{"formula": "Pb2La4I3", "sg": "P-3m1", "xc": "r2SCAN+rVV10", "atomic volume [Å^3/atom]": 38.3}
{"formula": "Al1 Na1 Te2", "sg": "I-42d", "xc": "r2SCAN+rVV10", "atomic volume [Å^3/atom]": 33.0}
{"formula": "O4 Sn1 Sr2", "sg": "Cmce", "xc": "r2SCAN+rVV10", "atomic volume [Å^3/atom]": 14.7}
{"formula": "Ag2 B1 Ga1 S4", "sg": "I-4", "xc": "HSE", "atomic volume [Å^3/atom]": 18.9}
{"formula": "Al1 Ba1 Ca1 F7", "sg": "P2/c", "expt.": "volume = 13.59 Å³/atom (293 K, diffraction)", "xc": "r²SCAN", "atomic volume [Å^3/atom]": 13.5}
{"formula": "211 MAX phase Hf2AlC", "xc": "r²SCAN", "atomic volume [Å^3/atom]": 16.6}
{"formula": "NdPdI", "sg": "P-3m1", "xc": "r2SCAN+rVV10", "atomic volume [Å^3/atom]": 31.1}
{"formula": "Cu2CdGeTe2S2", "sg": "C2", "xc": "r²SCAN", "atomic volume [Å^3/atom]": 23.9}
{"formula": "Cu2 Mo1 O5", "sg": "C2/m", "xc": "r²SCAN", "atomic volume [Å^3/atom]": 13.3}
{"formula": "BaZnBiF", "sg": "P4/nmm", "xc": "r2SCAN+rVV10", "atomic volume [Å^3/atom]": 24.6}
{"formula": "Li2 Mg1 Si1", "sg": "P-43m", "xc": "r²SCAN", "atomic volume [Å^3/atom]": 16.0}
{"formula": "Mg2Ge3O8", "sg": "P63mc", "xc": "HSE", "atomic volume [Å^3/atom]": 10.2}
{"formula": "Ce3Sn5", "sg": "Cmcm", "xc": "r²SCAN", "atomic volume [Å^3/atom]": 28.3}
{"formula": "Al1 Li2 Ni3 O6", "sg": "C2", "xc": "r2SCAN+U", "atomic volume [Å^3/atom]": 8.6}
{"formula": "Ge10 Y11", "sg": "I4/mmm", "xc": "r²SCAN", "atomic volume [Å^3/atom]": 23.4}
{"formula": "Sn2 Y1", "sg": "Cmmm", "xc": "r²SCAN", "atomic volume [Å^3/atom]": 27.6}